First-principles data

rock-salt HfN (Fm-3m); r2SCAN; bulk modulus B: 292 GPa; vs experimental value: bulk modulus = 306 GPa (rock salt, from single-crystal elastic constants)
HfSi2GeO8 (P-1); MACE-MPA-0 (machine-learned potential); bulk modulus B: 240 GPa
InAl2NP2 (I-4m2); LDA; bulk modulus B: 101 GPa
MnFePtNi5 (Pmm2); PET-OMat-S (machine-learned potential); bulk modulus B: 171 GPa
Mn2PI (P3m1); PET-OMat-S (machine-learned potential) (remark: not the ground state; doubtful: it relaxed to a cell whose proportions differ from the given one's by over 8%); bulk modulus B: 18 GPa
In2GaP2Sb (P3m1); r2SCAN; bulk modulus B: 63 GPa
Mn6ZnGeC2 (P4/mmm); PBEsol; bulk modulus B: 204 GPa
In4Al2As5Sb (Cm); PET-OMAD-S (machine-learned potential); bulk modulus B: 55 GPa
YSc4In3N8 (Pm); MACE-MPA-0 (machine-learned potential); bulk modulus B: 169 GPa
MoZrN2 (P4/mmm); PET-OMat-S (machine-learned potential); bulk modulus B: 272 GPa
SnC3 (P-4m2); PBE; bulk modulus B: 197 GPa
In2Te5 (I4/m); PBE; bulk modulus B: 13 GPa
B2 MgLi (Pm-3m); PBEsol; bulk modulus B: 26 GPa
Zn4SnSiO8 (I-4); MACE-MPA-0 (machine-learned potential); bulk modulus B: 110 GPa
La2Sb (I4/mmm); PBEsol; bulk modulus B: 57 GPa
alpha-aluminum fluoride; PET-OMat-S+D3(BJ) (machine-learned potential); bulk modulus B: 41 GPa; vs experimental value: bulk modulus = 53.06 GPa (powder, 295 K, diamond-anvil X-ray diffraction)
W2Mo2Se7Te (P3m1); GFN1-xTB (tight binding); bulk modulus B: 54 GPa
CoAg2Al (R-3m); PET-OMat-S (machine-learned potential); bulk modulus B: 112 GPa
CuAlAsBr (I212121); PBE; bulk modulus B: 27 GPa
Co3Ni2Si10 (C2/m); MACE-MPA-0 (machine-learned potential); bulk modulus B: 191 GPa
Be2BiI (P3m1); r2SCAN+D3(BJ); bulk modulus B: 26 GPa
PtAgCu2 (Pmm2); PET-OMat-S (machine-learned potential); bulk modulus B: 140 GPa
ZnSe (zinc selenide) (P63mc), lattice parameters set to ZnS values; PBE; bulk modulus B: 108 GPa; vs experimental value: unstrained ZnSe (F-43m): bulk modulus = 62.4 GPa
rock-salt scandium arsenide; PBE; bulk modulus B: 86 GPa
SbB5N6 (P3m1); MACE-MPA-0 (machine-learned potential); bulk modulus B: 289 GPa
CrMoN2 (R-3m); MACE-MPA-0 (machine-learned potential) (remark: not the ground state); bulk modulus B: 220 GPa
Ge5C3 (P-43m); PBEsol; bulk modulus B: 137 GPa
LaAgTi2O6 (P4/mmm); PBE; bulk modulus B: 184 GPa
chalcopyrite MgSiP2 (I-42d); SevenNet-l3i5 (machine-learned potential); bulk modulus B: 69 GPa
PtAu7 (Fm-3m); PBE; bulk modulus B: 153 GPa
Sr2SnTiO6 (P4/mmm); MACE-MPA-0 (machine-learned potential); bulk modulus B: 155 GPa
PtIr3Ge4 (Pm); PET-OMat-S (machine-learned potential); bulk modulus B: 164 GPa